Computed values

crystal; space group; system; theory; remark; result; observed
ZrNCl; -; neutral Vac_Zr in a sheet, 24 atoms per supercell, pure elements as reference; PET-OMat-S (machine-learned potential); -; E_f 12.0 eV; -
Bi2Sb2SeTe5; Pm; sheet, 2 layers; PBE+D3(BJ); -; cleavage energy Ecl 0.4 J/m²; -
CuCrS2; R3m; (11-20) surface, d_slab = 3.5 Å; PET-OMat-S (machine-learned potential); -; γ_surf 0.4 J/m²; -
ScGaAl2O6; R3; Si_Ga, 1 out of 4; DFT-LDA; -; substitution energy 1.0 eV; -
AgAuCuSn; P3m1; -; PBE+D3; -; "mean density of states in a window of roughly ±0.2 eV centred on EF 0.378 states/eV per atom; average Fermi velocity 9.305 10⁵ m/s"; -
In3GaTe2Se2; Cm; nanosheet, 2 monolayers; PBE+D3(BJ); -; electron band mass 0.16 m_0; -
Cu3PTe4; I-42m; Hg substituting for Cu (site 1 of 2), 1 in 12; r2SCAN meta-GGA; -; substitution energy 0.4 eV; -
VSi3C4; P3m1; neutral Va_C (site 2 of 4), 32-atom supercell; DFT (PBE); -; "mean density of states in a window of roughly ±0.4 eV centred on EF 0.258 states/eV per atom; electron spin polarization in an energy window around EF 21.31 %; total spin moment ms of the cell 3.997 Bohr magnetons; maximum local spin moment 1.064 Bohr magnetons"; -
Sc3CuRu2; P-3m1; -; DFT (PBEsol); doubtful: it includes the strain energy of another functional's geometry; E_form -0.5 eV/atom; -
Cd3ZnSe4; P-43m; S_Se, 1 out of 16; vdW-DF-C09; doubtful: it includes the strain energy of another functional's geometry; substitution energy -0.6 eV; -
3R-MoS2; R3m; nanosheet, 2 monolayers; rSCAN; -; directionally averaged hole effective mass (harmonic mean) 0.929 m_0; -
HfSTe; P3m1; nanosheet, 5 monolayers; PBE+D3(BJ); -; cleavage energy Ecl 0.5 J/m²; -
SnPbS2; P4/mmm; (110) surface, d_slab = 8.7 Å; DFT (PBEsol); -; calculated bandgap energy 0.2 eV; bulk SnPbS2 (Pnma): optical gap 1.05 eV
In2GaAlSb4; P-4m2; Si_Ga, 1 out of 4; TPSS; -; calculated electronic gap between occupied and empty levels 0.000 eV; -
SnSi7; P-43m; neutral Si-on-Sn antisite, 32-atom cell, Si-rich; DFT-LDA; -; E_f 0.0 eV; -
beta-InSe; -; nanosheet, 2 monolayers; PBE+D3(BJ); -; calculated smallest valence-to-conduction band gap at the same k-point 1.184 eV; InSe (P63/mmc): band gap 1.34 eV (as the energy of the lowest free exciton, at 17 K, by optical absorption, on a single crystal)
Si2N2O; -; (110) slab, ~14 Å thick; HSE06@PBE; -; calculated smallest valence-to-conduction band gap at the same k-point 5.477 eV; -
rhombohedral CrBr3; -; nanosheet, 2 monolayers; HSE06 hybrid DFT; -; electron affinity χ 4.5 eV; -
CuIn2PS2; I-4m2; (100) surface, d_slab = 4.0 Å; DFT (PBEsol); -; valence band maximum below the vacuum level 5.1 eV; -
Y2O2Te; I4/mmm; (100) surface, 7.8 Å film; DFT-LDA; -; electron affinity χ 2.3 eV; -
rock-salt HfN; Fm-3m; -; r2SCAN meta-GGA; -; atomic volume 12 Å³ per atom; volume 11.53 Å³/atom (diffraction)
Si8CGe7; Amm2; As_Ge (site 2 of 4), x_As = 7.14%; r2SCAN meta-GGA; -; mean density of states in a window of roughly ±0.4 eV centred on EF 0.071 states/eV per atom; -
AlSb; F-43m; As_Sb, 1 out of 16; HSE06@PBE; -; "calculated max. energy gap near EF 1.783 eV; calculated electronic gap between occupied and empty levels 1.783 eV"; undoped AlSb (zincblende, F-43m): band gap 1.6 eV (0 K)
Y2Al4InGaN8; C2/m; -; DFT (PBEsol); -; electron band mass 0.21 m_0; -
AgAuO; Cmme; neutral Vac_O, 24 atoms per supercell, pure elements as reference; DFT (PBE); doubtful: it includes the strain energy of another functional's geometry; E_f -0.1 eV; -
rocksalt SnSe; Fm-3m; (110) surface, d_slab = 4.2 Å; SCAN; -; calculated smallest valence-to-conduction band gap at the same k-point 1.646 eV; bulk SnSe (orthorhombic (GeS-type, Pnma)): smallest direct gap 1.07 eV (single crystal, 20 K, photoreflectance)
wurtzite InSb; P6_3mc; (11-20) surface, d_slab = 9.4 Å; r2SCAN meta-GGA; -; γ_surf 0.4 J/m²; -
CdHgSTe; P3m1; -; SevenNet-l3i5 (machine-learned potential); -; atomic volume 31 Å³ per atom; -
SrAl4; I4/mmm; (100) surface, d_slab = 8.9 Å; DFT (PBE); -; WF 3.7 eV; SrAl4 (body-centred tetragonal, I4/mmm): work function 3.05 eV (film, (001) face, UPS secondary electron cutoff)
alpha-TiO; C2/m; (100) surface, d_slab = 16.7 Å; WC; -; mean density of states in a window of roughly ±0.2 eV centred on EF 0.537 states/eV per atom; -
KO3Cl; -; (010) slab, ~11 Å thick; r2SCAN meta-GGA; -; calculated bandgap energy 5.7 eV; -
Pt; Fm-3m; (001) surface, d_slab = 7.8 Å; DFT-LDA; -; mean density of states in a window of roughly ±0.2 eV centred on EF 1.763 states/eV per atom; -